Computed values

Ni$_2$Co$_3$RuTa$_2$ in Cmmm, No. 65 by SevenNet-l3i5 (machine-learned potential) → formation energy -0.27 eV/atom
ZnGeO3 in Pnma, (100) surface, 7.6 Å film by MS-B86bl (remark: doubtful: it includes the strain energy of another functional's geometry) → surface energy 0.77 J/m2
Bi$_4$Zr$_3$Hf in Pmmn, No. 59, neutral antisite Zr on the Hf sublattice, 32-atom cell, from the pure elements by rVV10 (remark: doubtful: it includes the strain energy of another functional's geometry) → formation energy -0.38 eV
AsSeCl in P3m1, No. 156 by HSE06+D3(BJ) → calculated band gap 1.65 eV
Mo$_5$Ta$_3$ in I4mm, No. 107, (100) surface plane, 9.0 Å film by r2SCAN+SOC → density of states within about 0.2 eV of the Fermi level 0.723 states/eV per atom
Zn$_2$MgO$_3$ in P-3m1, No. 164 by HSE06 → calculated band gap 3.74 eV [experimental value: Zn2MgO3 (alloy, P63mc): band gap = 3.99 eV (film, optical transmission)]
MgSc2O in R3m, (11-20) surface, 6.4 Å film by PBEsol → work function 3.13 eV
Sc$_6$GeAs$_2$Te$_3$ in P-1, No. 2, neutral antisite Ge on the Sc sublattice (next to 3 As and 3 Te), 36-atom cell, from the pure elements by HSE06 (remark: doubtful: it includes the strain energy of another functional's geometry) → formation energy 3.10 eV